Calculations on the (111) surface of L12 Ni3Fe in Pm-3m (4.0 Å film) with DFT (PBEsol) yield a magnetic moment per atom of 1.2 μB per atom.
Calculations on orthorhombic CdAlCrS4 in Imma with HSE06 hybrid DFT yield a magnetic moment per atom of 0.4 μB per atom.
With DFT (PBEsol), we obtain for a (100)-oriented orthorhombic FeCoTe2 surface in Imm2 (7.9 Å thin film) a magnetic moment per atom of 0.4 μB per atom.
With r2SCAN meta-GGA, we obtain for a (100)-oriented film of MgFeF4 (approximately 10 Å in thickness, {110}-oriented in the parent tetragonal frame, bromine in place of the outermost fluorine) a magnetic moment per atom of 0.7 μB per atom.
With DFT (PBEsol), we obtain for cubic Cu3O4 in Fd-3m a magnetic moment per atom of 0.3 μB per atom.
Calculations on Ti2BiAlO6 in R3 with optB86b-vdW+U yield a magnetic moment per atom of 0.1 μB per atom.
Calculations on rhombohedral chromium(III) chloride with LDA (VWN)+U yield a magnetic moment per atom of 0.8 μB per atom. As measured, it has a saturation moment per atom of 0.72 μB (in a saturating field, magnetometry).
Calculations on the (110) surface of Mn2NiAu in P4/mmm (4.2 Å film) with DFT-LDA yield a magnetic moment per atom of 2.2 μB per atom.